Computed values

At the r²SCAN level, Ir3Cr in Pm-3m (uniaxial strain ∥ [111]: +3%) shows a wavenumber of the lowest-lying optical phonon at the Brillouin zone centre (negative if imaginary) of 112.4 cm⁻¹.
According to HSE, Pt5TiP in P4/mmm (remark: without LO-TO splitting) has a highest Γ-point phonon frequency of 353 cm⁻¹.
According to HSE, CdZn3Se2Te2 in Pm (-1.2% biaxial strain in the (010) plane) has a computed Eg (direct) of 1.539 eV, a strain energy of 2.384 meV atom⁻¹ and an average in-plane stress (tensile positive) of -1.163 GPa.
At the r2SCAN+D3(BJ) level, Ag2LiAsSe4 in I-4 (remark: doubtful: it includes the strain energy of another functional's geometry) shows a formation energy per atom of -0.33 eV atom⁻¹.
At the GGA-PBEsol level, CrGeSTe in R-3m shows a wavenumber of the lowest-lying optical phonon at the Brillouin zone centre (negative if imaginary) of 63.06 cm⁻¹.
According to r²SCAN, 8H-SiC (uniaxial strain ∥ [1-100]: -3%) has a strain energy of 14.78 meV atom⁻¹ and a uniaxial stress (+ tensile, − compressive) of -15.33 GPa.
According to HSE, MgLaPt2Al2 in P-3m1 (remark: without LO-TO splitting) has a highest Γ-point phonon frequency of 334 cm⁻¹.
According to r²SCAN, K2Li2ThO4 in C2/m (remark: without LO-TO splitting) has a highest Γ-point phonon frequency of 570 cm⁻¹.
At the PBEsol+U level, CdZn3O4 in R3m shows a computed E_gap of 0.39 eV. Experimentally, CdZn3O4 (alloy, P63mc) has a band gap of 2.46 eV (film, near-band-edge luminescence).
According to HSE, BiCuSeO in P4/nmm (-1.5% biaxial strain in the (001) plane) has a computed E_gap of 1.38 eV. In experiments on unstrained BiCuSeO (ZrSiCuAs type, P4/nmm), the band gap is 0.8 eV (approximate).
According to GGA-PBEsol, PtPd5 in P4/mmm (using the Pd5Ni cell parameters) has an average distance from each atom to its closest neighbor of 2.688 angstrom and an average Pt-site bond length (12 nearest neighbors) of 2.709 angstrom.
At the PBEsol+DMFT level, Mn3Mg3Se4Te2 in P3m1 (biaxially strained by +3% in the (0001) plane, cell otherwise fixed) (remark: not the ground state) shows a largest long-lived d-shell local moment in the paramagnetic state of 4.857 Bohr magnetons and an instantaneous d-shell moment (maximum over sites) of 4.871 Bohr magnetons.
At the MS2 level, Cs3SO4Br in P-43m (remark: doubtful) shows a hole effective mass (harmonic mean over directions) of 8.125 mₑ.
At the r²SCAN level, SnPbGe4S2Te4 in Cm (-1.5% biaxial strain in the (001) plane) shows a volume per atom of 27.4 Å³ per atom.
At the HSE level, Bi2BeK4 in R-3m shows a crystallographic density Dx of 3.234 g/cm3, an average distance from each atom to its closest neighbor of 3.079 angstrom, a unit cell dimension a of 6.050 angstrom, a cell length c of 28.35 angstrom and a K–neighbour distance averaged over the 11 closest atoms of 3.991 angstrom.
At the HSE level, Sn3RhLa in I4mm (remark: doubtful: it includes the strain energy of another functional's geometry) shows a formation energy per atom of -0.79 eV atom⁻¹.
At the HSE level, Ga2LiNaS4 in I-4 shows a computed E_gap of 4.06 eV.
According to vdW-DF2, SrHOBr in P63mc has a second-order elastic constant C13 of 19.25 GPa, a second-order elastic constant C33 of 58.96 GPa, a second-order elastic constant C44 of 8.82 GPa, a polycrystalline Poisson's ratio ν (Hill average) of 0.336, a longitudinal acoustic velocity (polycrystalline average) of 3.827 km s⁻¹ and a transverse acoustic velocity vT in polycrystalline form of 1.904 km s⁻¹.
According to r2SCAN+D3(BJ), Mg4KAs3 in R-3m has a formation energy per atom of -0.80 eV atom⁻¹.
According to SCAN, LaCo5Al2 in I4/mmm (remark: doubtful: it includes the strain energy of another functional's geometry) has a formation energy per atom of -0.06 eV atom⁻¹.
At the r²SCAN level, Fe2CaSi2 in Fmmm shows a total magnetic moment per atom of 0.81 Bohr magnetons per atom.
At the PET-MAD-S 1.6 (machine-learned potential) level, Pd2Nb5Zr3 in Amm2 shows a modulus of rigidity (Hill average) of 23.90 GPa, a polycrystalline Young's modulus (Hill) of 67.12 GPa, a largest normal-mode wavenumber at the simulation cell's Brillouin-zone center of 210.6 cm⁻¹, a polycrystalline Poisson's ratio ν (Hill average) of 0.405, a longitudinal acoustic velocity (polycrystalline average) of 4.197 km s⁻¹ and a transverse acoustic velocity vT in polycrystalline form of 1.681 km s⁻¹.
According to GGA-PBEsol, Pt3Ru6Nb2Ta in C2/m has a volume per atom of 14.5 Å³ per atom.
According to GGA-PBEsol, zinc-blende BiIn (remark: doubtful) has an E − E(P4/nmm) of 68.98 meV atom⁻¹.
At the GGA-PBEsol level, Ga3AlO4 in C2 shows a static dielectric constant ε0 of 15.3.
According to GGA-PBEsol, CdAlAsO in Pca21 has a K0 of 77 GPa.
At the rev-vdW-DF2 level, LaScSbTe in R3m (on the lattice of LaYSbTe) shows an average DOS within approximately ±0.2 eV of the Fermi level of 0.528 states/eV per atom and an average band velocity magnitude at EF of 4.949 10⁵ m/s.
According to PBEsol0, rhombohedral FeBiO3 in R3c (-1% (0001) biaxial strain) has a volume per atom of 11.9 Å³ per atom. Experimentally, unstrained FeBiO3 (R3c) has a volume of 12.36 Å³/atom (296 K, diffraction).
At the GGA-PBEsol level, GaPt2CaSi in I4mm shows a wavenumber of the lowest-lying optical phonon at the Brillouin zone centre (negative if imaginary) of 84.93 cm⁻¹.
At the GGA-PBEsol level, Zr2HfSc in Cmmm shows a bulk resistivity at room temperature of 45.0 uOhm cm.
At the PET-OMAD-S (machine-learned potential) level, ZnPd4La in F-43m (remark: without LO-TO splitting) shows a highest Γ-point phonon frequency of 281 cm⁻¹.
According to r²SCAN, LiSiNO in Pmmn (on the lattice of LiTiNO) has an orientationally averaged electronic relative permittivity εr,∞ of 4.218 and a long-wavelength refractive index n∞ averaged over polarisation directions of 2.054.